We ran SevenNet-l3i5 (machine-learned potential) on Co₂Ti₃O₈ (space group #12) and found that its cell volume per atom is 11.3 A^3/atom. We ran HSE06+BSE on Mg2TiSiN4 (space group Pmn21) (+1% biaxial strain in the (001) plane) and found that its Eb (lowest direct exciton) is 0.621 eV and its refractive index at 589 nm including excitonic effects is 2.416. When Li₂CaNb₂O₇ (space group #139) is calculated with WC, the formation energy is -2.81 eV/atom. When Zr₃AlN (space group #63) (+1.6% (010) biaxial strain) is calculated with HSE06, the N(E) within ~0.2 eV of EF is 0.390 states/eV per atom, the energy relative to the unstrained structure is 8.349 meV per atom and the mean in-plane stress (negative in compression) is 4.757 GPa. We ran LDA on Ag3Cu3Sn2 (space group R3m) (remark: doubtful: it includes the strain energy of another functional's geometry) and found that its formation energy is 0.08 eV/atom. When YPdAl5 (space group P4/mmm) (-1% uniaxial strain along [100]) is calculated with r2SCAN, the N(E) within ~0.2 eV of EF is 0.288 states/eV per atom, the energy relative to the unstrained structure is 1.092 meV per atom and the axial stress under uniaxial loading (tensile positive) is -1.945 GPa. We ran r2SCAN on NaAuTe (space group #194) and found that its incompressibility is 36 GPa. We ran PBEsol on SrOsFeO₆ (space group #162) (remark: not the ground state; doubtful) and found that its magnetic moment is 0.30 μB per atom. When LiLuNiSi (space group #216) is calculated with PBEsol, the hole conductivity effective mass (directional harmonic mean) is 0.349 m_0. We ran PBEsol on CrV₃ (space group #129) and found that its cell volume per atom is 12.4 A^3/atom. When DyPtSb (space group I-4m2) is calculated with PBEsol, the magnetic moment is 0.00 μB per atom. When CS₂ (space group #136) (external pressure of 2 GPa) is calculated with HSE06+D3, the calculated Eg^dir is 3.519 eV. We ran HSE06 on Pb₂Cd₄Se₃Te₃ (space group #8) and found that its effective mass of electrons is 0.42 m_0. We ran r²SCAN+rVV10 on C₂₄H₂₈N₂O₄ (space group #15) (external pressure of 1 GPa) and found that its effective mass of electrons is 1.52 m_0. We ran r2SCAN on ScBi3V2O9 (space group C2/m) and found that its N(E) within ~0.4 eV of EF is 0.340 states/eV per atom, its spin polarization near the Fermi level is 62.23 % and its largest local spin magnetic moment μ_spin is 1.243 μB. We ran PBEsol on Nb₁₀Ge₇ (space group #162) and found that its C33 is 337.8 GPa, its C44 is 85.16 GPa, its isotropic Poisson ratio (VRH) is 0.276, its polycrystalline P-wave velocity is 6.150 km/s, its polycrystalline shear wave velocity is 3.422 km/s and its elastic Debye temperature θD is 446.6 K. When Sn₃HfSSe₇ (space group #8) (+1% strain applied along the [010] axis) is calculated with r²SCAN+rVV10, the maximum first-shell bond length around tin is 2.756 Å and the mean lateral strain ε_lat is -0.286 %. When TaW₃Se₈ (space group #44) (+0.5% strain applied along the [100] axis) is calculated with LDA, the N(E) within ~0.4 eV of EF is 0.282 states/eV per atom. We ran TM on SnTaVS₆ (space group #163) (remark: doubtful: it includes the strain energy of another functional's geometry) and found that its ΔE relative to the P312 configuration is -1.675 meV per atom. When Ti2Fe2Rh2GaAl (space group P-4m2) is calculated with HSE06, the calculated bandgap energy is 1.13 eV. We ran GAM on Lu₂NiO₄ (space group #69) and found that its cell volume per atom is 12.2 A^3/atom. When Fr₂AsOF₅ (space group #107) is calculated with PBEsol (remark: doubtful: the cell isn't fully relaxed), the lowest ω_opt(Γ) (< 0 if imaginary) is 43.94 1/cm, the mean clamped-ion dielectric constant is 2.298, the long-wavelength refractive index n∞ averaged over polarisation directions is 1.516 and the birefringence (ne − no) is 0.002. We ran SOGGA on TiAu2 (space group I4/mmm) (+0.75% biaxial strain in the (110) plane) and found that its cell volume per atom is 16.4 A^3/atom. When unstrained TiAu2 (I4/mmm) is measured, the volume is 16.74 Å³/atom (diffraction). We ran SevenNet-l3i5 (machine-learned potential) on LiAg₄ (space group #71) (remark: without LO-TO splitting) and found that its highest optical phonon frequency at Γ is 302 1/cm. We ran r2SCAN on Ru2Co2Cu (space group I4mm) (remark: doubtful) and found that its incompressibility is 213 GPa. We ran PBEsol on CdTiO₃ (space group #2) (cell parameters taken from CuTiO₃) and found that its hole conductivity effective mass (directional harmonic mean) is 1.545 m_0. We ran PET-OMat-S (machine-learned potential) on BeCdHg4Zn2Te8 (space group Cm) (at 4 GPa) and found that its cell volume per atom is 30.2 A^3/atom. When TiSn4S8Se2 (space group C2/m) is calculated with r²SCAN+D3(BJ), the effective mass of electrons is 1.15 m_0. We ran MACE-MPA-0 (machine-learned potential) on Zn₅NiSe₈ (space group #216) and found that its lowest ω_opt(Γ) (< 0 if imaginary) is 40.19 1/cm. When PtPdGe2 (space group Pmn21) (+1.5% biaxial strain in the (001) plane) is calculated with r2SCAN, the cell parameter a is 3.709 Å, the unit-cell edge length b is 5.848 Å, the c lattice constant is 6.094 Å, the crystallographic density Dx is 11.22 g/cm3, the average nearest-neighbor distance ⟨dNN⟩ is 2.494 Å and the shortest Pt–neighbor distance in the first coordination shell is 2.503 Å. When MoCo₄Al₅ (space group #123) is calculated with WC, the N(E) within ~0.2 eV of EF is 0.654 states/eV per atom. When Pb₂Cd₃SeTe₄ (space group #8) is calculated with AM05, the calculated bandgap energy is 1.36 eV.